Calculations on Co3 Ir1 (space group P-6m2, hexagonal) with LDA (remark: not the ground state; doubtful: it includes the strain energy of another functional's geometry) yield a heat of formation of 0.09 eV per atom.
Calculations on Al7 Ir2 Ni3 Pt2 (space group P4/mmm, tetragonal) with r2SCAN yield a C<sub>33</sub> of 236.1 GPa, a C<sub>44</sub> of 116.0 GPa, a ν<sub>H</sub> of 0.324, a polycrystalline longitudinal sound velocity of 5.489 km/s, a polycrystalline transverse sound velocity of 2.798 km/s and a Debye temperature (elastic) of 396.9 K.
Calculations on Ni1 Ta1 (space group Pmma, orthorhombic) with v2-sregTM yield a N(E) within ~0.4 eV of E<sub>F</sub> of 0.890 states/eV per atom.
In experiments on C18H12N4 (P-1), the volume is 11.19 Å³/atom (295 K, diffraction). With SevenNet-l3i5+D3(BJ) (machine-learned potential), we obtain for C<sub>18</sub>H<sub>12</sub>N<sub>4</sub> (space group P-1, triclinic) a volume per atom of 10.3 Å3/atom.
Calculations on Co2 Ge1 Nb2 Si1 (space group P-4m2, tetragonal) (-1.2% [001] uniaxial strain) with DD-r2SCANH yield a calculated VBM–CBM gap of 1.32 eV.
Calculations on Hf5 Ni3 (space group P4/mmm, tetragonal) with LDA yield a N(E) within ~0.2 eV of E<sub>F</sub> of 0.900 states/eV per atom.
With BLYP, we obtain for Co5 Fe3 Mn2 (space group P4/mmm, tetragonal) (at 12 GPa) a N(E) within ~0.2 eV of E<sub>F</sub> of 1.355 states/eV per atom, a spin polarization near E<sub>F</sub> of 25.85 % and a largest on-site spin moment of 1.772 Bohr magnetons.
Calculations on cubic perovskite barium zirconium oxide (-3% biaxial strain parallel to (110)) with LDA yield a m<sub>h</sub>* (harmonic average over directions) of 1.226 m₀.
With r2SCAN, we obtain for C4 Nb4 Ti1 (space group I4/m, tetragonal) (+2% [110] uniaxial strain) a N(E) within ~0.2 eV of E<sub>F</sub> of 0.462 states/eV per atom, an E<sub>strained</sub> − E<sub>unstrained</sub> of 5.689 meV atom⁻¹ and an applied uniaxial stress (σ > 0 for tension) of 7.310 GPa.
Calculations on Ir1 Mn1 Mo1 Ta1 (space group F-43m, cubic) with r2SCAN (remark: doubtful) yield a heat of formation of -0.33 eV per atom.
Calculations on HfMo5 (space group Cmmm) with HSE06 yield a N(E) within ~0.2 eV of E<sub>F</sub> of 0.373 states/eV per atom, a Voigt–Reuss–Hill shear modulus of 111.1 GPa, a polycrystalline Young's modulus (Hill) of 289.4 GPa, a ν<sub>H</sub> of 0.303, a polycrystalline longitudinal sound velocity of 5.899 km/s and a polycrystalline transverse sound velocity of 3.138 km/s.
With r2SCAN, we obtain for Bi1 Ga1 Hf2 Pt2 (space group P-4m2, tetragonal) a bulk elastic modulus of 147 GPa.
Calculations on Hf3 Sn1 (space group Pm-3m, cubic) with vdW-DF-C09 yield a calculated VBM–CBM gap of 0.00 eV.
Calculations on W2VSnS8 (space group Imm2) (-1.5% biaxial strain in the (010) plane) with HSE06+D3(BJ) yield a volume per atom of 17.4 Å3/atom.
With N12, we obtain for Co1 Cu1 Sn1 (space group I4mm, tetragonal) (at 8 GPa) a calculated VBM–CBM gap of 0.00 eV.
Calculations on Al3 As3 In2 Sb2 (space group Imm2, orthorhombic) (+0.5% biaxial strain parallel to (001)) with PBE0 yield a calculated minimum vertical band gap of 1.679 eV.
Calculations on Cu1 Se6 Y3 (space group P-1, triclinic) (+1% [001] uniaxial strain) with HISS (remark: doubtful) yield a calculated minimum vertical band gap of 0.687 eV.
With r2SCAN, we obtain for C6 Si3 Ti2 V1 (space group P3m1, trigonal) (+2% strain along [11-20], no Poisson relaxation) an average nearest-neighbor distance ⟨d<sub>NN</sub>⟩ of 1.929 Å, a minimum first-shell distance around Si of 1.891 Å and a d<sub>max</sub> from Si to its first coordination shell of 1.945 Å.
With HSE06, we obtain for Bi2 Fe1 O6 Sr1 (space group R3, rhombohedral) a net magnetization of 0.40 μ_B/atom.
With HSE06+D3, we obtain for Cl3 F3 Ge1 Si1 (space group C2/m, monoclinic) (at 4 GPa) a d<sub>max</sub> from Si to its first coordination shell of 1.995 Å and a (V − V<sub>0</sub>)/V<sub>0</sub> of -22.81 %.
With PBEsol, we obtain for Cs1 Sc1 Se2 (space group C2/c, monoclinic) an ε<sub>s</sub> of 8.7.
Calculations on Al1 Ga2 N4 Sc1 (space group I-4, tetragonal) with DD-RSH-CAM yield a calculated VBM–CBM gap of 4.59 eV.
With mTASK, we obtain for Al2 Rh1 (space group I4/mmm, tetragonal) a N(E) within ~0.2 eV of E<sub>F</sub> of 0.236 states/eV per atom and a mean Fermi velocity ⟨v<sub>F</sub>⟩ of 7.137 10⁵ m/s.
In experiments on C4H6O2 (P21/c), the volume is 8.96 Å³/atom (180 K, diffraction). Calculations on C<sub>4</sub>H<sub>6</sub>O<sub>2</sub> (space group P2<sub>1</sub>/c, monoclinic) with r2SCAN+D3(BJ) yield a volume per atom of 8.4 Å3/atom.